cubic SrF₂; vdW-DF2; a-axis lattice constant: 5.911 Å [measured: a = 5.802 Å (fluorite, powder, raw material, X-ray diffraction)]
ScPd (Pm-3m); GGA-PBE; a-axis lattice constant: 3.315 Å [measured: a = 3.283 Å (CsCl type)]
HgCs₂Cl₄ (Pnma, orthorhombic); vdW-DF3-opt2; a-axis lattice constant: 9.862 Å; lattice parameter b: 7.435 Å; lattice constant c: 13.115 Å [measured: a = 9.789, b = 7.541, c = 13.418 Å (diffraction, on the paper's own axes)]
InSmBa₂Se₅ (Cmc2₁, orthorhombic); BLYP; a-axis lattice constant: 4.407 Å; lattice parameter b: 19.812 Å; lattice constant c: 13.814 Å [measured: a = 4.287, b = 18.805, c = 13.25 Å (153 K, diffraction, on the paper's own axes)]
Bi₄CsTe₆ (C2/m, monoclinic); revTPSS; a-axis lattice constant: 51.942 Å; lattice parameter b: 4.390 Å; lattice constant c: 14.641 Å; unit cell parameter beta: 101.35 ° [measured: a = 51.92, b = 4.402, c = 14.512 Å (single crystal, 293 K, single-crystal X-ray diffraction, on the paper's own axes)]
NaSb (P2₁/c, monoclinic); B3LYP; a-axis lattice constant: 6.924 Å; lattice parameter b: 6.394 Å; lattice constant c: 12.761 Å; unit cell parameter beta: 117.53 ° [measured: a = 6.8, b = 6.34, c = 12.48 Å (experimental cell quoted from Crystal Structures 1, on the paper's own axes)]
hcp Co; vdW-DF3-opt2; a-axis lattice constant: 2.473 Å; lattice constant c: 3.995 Å [measured: a = 2.51, c = 4.1 Å (α, hcp)]
pyrophanite (MnTiO3) (R-3); vdW-DF-cx; a-axis lattice constant: 5.094 Å; lattice constant c: 14.118 Å [measured: a = 5.155, c = 14.18 Å (pyrophanite, ilmenite type, 298 K, X-ray diffraction)]
forsterite (Mg₂SiO₄) (Pnma, orthorhombic); HSEsol; a-axis lattice constant: 10.118 Å; lattice parameter b: 5.935 Å; lattice constant c: 4.726 Å [measured: a = 4.756, b = 10.198, c = 5.983 Å (olivine, single crystal, 300 K, single-crystal X-ray diffraction, on the paper's own axes)]
marcasite CrSb₂; GGA-PBEsol; a-axis lattice constant: 5.959 Å; lattice parameter b: 6.793 Å; lattice constant c: 3.246 Å [measured: a = 6.034, b = 6.866, c = 3.266 Å (polycrystal, X-ray diffraction, on the paper's own axes)]
SnCu₂S₃ (Cc, monoclinic); BEEF-vdW; a-axis lattice constant: 6.767 Å; lattice parameter b: 11.730 Å; lattice constant c: 6.793 Å; unit cell parameter beta: 109.69 ° [measured: a = 6.653, b = 11.537, c = 6.665 Å (single crystal, single-crystal X-ray diffraction, on the paper's own axes)]
beta-MoMgO₄ (C2/m, monoclinic); revPBE; a-axis lattice constant: 10.506 Å; lattice parameter b: 9.536 Å; lattice constant c: 7.150 Å; unit cell parameter beta: 106.04 °
YAlO3 (Pnma); optB86b-vdW; a-axis lattice constant: 5.338 Å; lattice parameter b: 7.403 Å; lattice constant c: 5.193 Å [measured: a = 5.329, b = 7.37, c = 5.178 Å (single crystal, single-crystal X-ray diffraction, on the paper's own axes)]
full-Heusler MnRu₂Ge; r²SCAN; a-axis lattice constant: 5.983 Å [measured: a = 5.985 Å (powder)]
beta-LiAl (Fd-3m); BEEF-vdW; a-axis lattice constant: 6.330 Å [measured: a = 6.376 Å (NaTl type, 300 K)]
CrSi (P2₁3, cubic); r²SCAN; a-axis lattice constant: 4.613 Å [measured: a = 4.62 Å (B20 (FeSi type))]